Ba8Sn4S15 [Pca21] was studied in PBE+D3, where its ΔHf equals -1.56 eV per atom.

Within r2SCANh, PrNi₅ [P6/mmm] (remark: 4f moments left out) is found to have a magnetic moment of 0.37 μ_B/atom.

Within MS2, ZrSiS [P4/nmm] is found to have an atomic volume of 16.9 A^3/atom. Experimentally, it has a volume of 16.86 Å³/atom (diffraction).

Within HSE06+D3, β-BeI₂ is found to have a calculated minimum direct band gap of 4.70 eV.

Within B3LYP, CdI2-type MnI₂ (remark: it relaxed far from the starting structure) is found to have a calculated minimum direct band gap of 3.94 eV. In experiments on MnI2 (P-3m1), the band gap is 4.4 eV (film, 1 layer, scanning tunnelling microscopy and spectroscopy).

Na3Sn2ClF6 [R-3c] was studied in rVV10, where its atomic volume equals 17.1 A^3/atom.

NiCr2O4 [Fd-3m] was studied in HSEsol, where its ΔHf equals -2.15 eV per atom. As measured, it has a formation enthalpy of -1375.7 kJ/mol, or -2.0369 eV/atom (cubic, 298 K).

zinc-blende MgS was studied in MS2, where its length of lattice vector a equals 5.646 Å. Measurements on MgS (F-43m) find a = 5.62 Å (zincblende).

Within HSE06 with spin-orbit coupling, scheelite-type SrMoO₄ [I4₁/a] (based on the r2SCAN crystal structure) is found to have a calculated minimum direct band gap of 5.24 eV.

alpha-quartz GeO₂ [P3₁21] was studied in rVV10, where its ΔHf equals -1.65 eV per atom. Experiment gives it a formation enthalpy of -537.6 kJ/mol (hexagonal).

NaCeP₂Se₆ [P2₁/c] was studied in DFT-LDA, where its ΔHf equals -0.71 eV per atom.

Within B3LYP, mullite-type Bi₂Ga₄O₉ is found to have an atomic volume of 13.6 A^3/atom. In experiments on it, the volume is 11.52 Å³/atom (293 K, diffraction).